Computed values

r²SCAN run on ordered Ga0.5Al0.5Sb in P-4m2, no. 115 finished: average volume per atom = 29 Å3/atom
GGA-PBE run on AgNaCl2 (silver sodium chloride) in R-3m, no. 166 finished: average volume per atom = 23 Å3/atom
GGA-PBEsol run on niobium in Im-3m, no. 229 finished: average volume per atom = 17 Å3/atom; vs measured: volume = 17.98 Å³/atom (diffraction)
r2SCAN+rVV10 run on GeBi3InTe7 in P3m1, no. 156, at 3 GPa finished: average volume per atom = 30 Å3/atom
GFN1-xTB (tight binding) run on ordered W0.5Mo0.5SSe in P3m1, no. 156, +2.4% biaxial strain in the (0001) plane finished: average volume per atom = 19 Å3/atom
PET-OMat-S (machine-learned potential) run on Pb3Sn3S5Se in Cm finished: average volume per atom = 27 Å3/atom
GGA-PBE run on Mn-Fe-Co compound MnFe4Co3 in Cmm2, no. 35, -1.5% biaxial strain in the (001) plane finished: average volume per atom = 11 Å3/atom
PET-OMat-S (machine-learned potential) run on IrNi3Ge2Si2 in Pm, no. 6, +1% biaxial strain in the (001) plane finished: average volume per atom = 14 Å3/atom
GGA-PBEsol run on Fe-Pt-Ni compound Fe3PtNi4 in P4/mmm, no. 123, +1% uniaxial strain along [001] finished: average volume per atom = 11 Å3/atom
DFT-LDA run on Li2ClI in R-3m finished: average volume per atom = 20 Å3/atom
AM05 run on nickel oxide in R-3m, no. 166 finished: average volume per atom = 9 Å3/atom; vs measured: NiO (Fm-3m): volume = 9.11 Å³/atom (diffraction)
EAM (force field) run on Pt-Ag compound PtAg3 in P2/m, no. 10 finished: average volume per atom = 16 Å3/atom
PET-MAD-S 1.6 (machine-learned potential) run on BaPbTi2O6 (barium lead titanium oxide) in Imm2, no. 44 finished: average volume per atom = 13 Å3/atom
GGA-PBEsol run on Ca2Nb2O7 in Cmc21 finished: average volume per atom = 13 Å3/atom; vs measured: Ca2Nb2O7 (Pna21): volume = 12.72 Å³/atom (diffraction)
PET-OMat-S+D3(BJ) (machine-learned potential) run on CsCl-type cesium fluoride finished: average volume per atom = 24 Å3/atom; vs measured: CsF (Fm-3m): volume = 27.11 Å³/atom (diffraction)
rev-vdW-DF2 run on Al3NSb2 in Immm, no. 71 finished: average volume per atom = 19 Å3/atom
MACE-MPA-0 (machine-learned potential) run on Bi2RuAlO6 (bismuth ruthenium aluminum oxide) in P4/mmm, no. 123 finished: average volume per atom = 12 Å3/atom
PBE+D3(BJ) run on Nb3ReS4Se4 in P3m1, no. 156, -1% biaxial strain in the (0001) plane finished: average volume per atom = 19 Å3/atom
r2SCAN+SOC run on HfMoN2 (hafnium molybdenum nitride) in P-6m2, no. 187 finished: average volume per atom = 11 Å3/atom
GGA-PBEsol run on Zr3Si3P8 in P-6, no. 174 finished: average volume per atom = 19 Å3/atom
WC run on Pt-Cu-Sn compound PtCuSn2 in P-3m1, no. 164, +2% biaxial strain in the (0001) plane finished: average volume per atom = 20 Å3/atom
GGA-PBE run on BaSrTi2Se6 in P4/mmm, at 4 GPa finished: average volume per atom = 24 Å3/atom
GGA-PBEsol run on Hf2ZrNb2N5 in Immm, +2.25% biaxial strain in the (001) plane finished: average volume per atom = 11 Å3/atom
DFT-LDA run on V-Pd-Cu-Zn compound V3PdCu3Zn in P4mm, no. 99 finished: average volume per atom = 12 Å3/atom
GGA-PBE run on AlB2-type scandium diboride, -1.5% uniaxial strain along [1-100] finished: average volume per atom = 10 Å3/atom; vs measured: unstrained ScB2 (P6/mmm): volume = 10.08 Å³/atom (diffraction)
GGA-PBE run on copper monotelluride in F-43m, no. 216 finished: average volume per atom = 26 Å3/atom; vs measured: CuTe (Pmmn): volume = 21.37 Å³/atom (diffraction)
PET-MAD-S 1.6 (machine-learned potential) run on CuAu-ordered Al0.5Ga0.5N finished: average volume per atom = 11 Å3/atom
rev-vdW-DF2 run on Zn3CSe in R32, no. 155 finished: average volume per atom = 17 Å3/atom
GGA-PBEsol run on ferroelectric lithium niobate, +1.6% uniaxial strain along [0001] finished: average volume per atom = 11 Å3/atom; vs measured: unstrained LiNbO3 (R3c): volume = 10.62 Å³/atom (300 K, diffraction)
GGA-PBEsol run on Au2NiSn in Fm-3m finished: average volume per atom = 16 Å3/atom
GGA-PBEsol run on CaCu3Ti4O12 in Im-3 finished: average volume per atom = 10 Å3/atom; vs measured: volume = 10.01 Å³/atom (diffraction)
GGA-PBE run on Ta2Nb4AsP5 in Cm finished: average volume per atom = 16 Å3/atom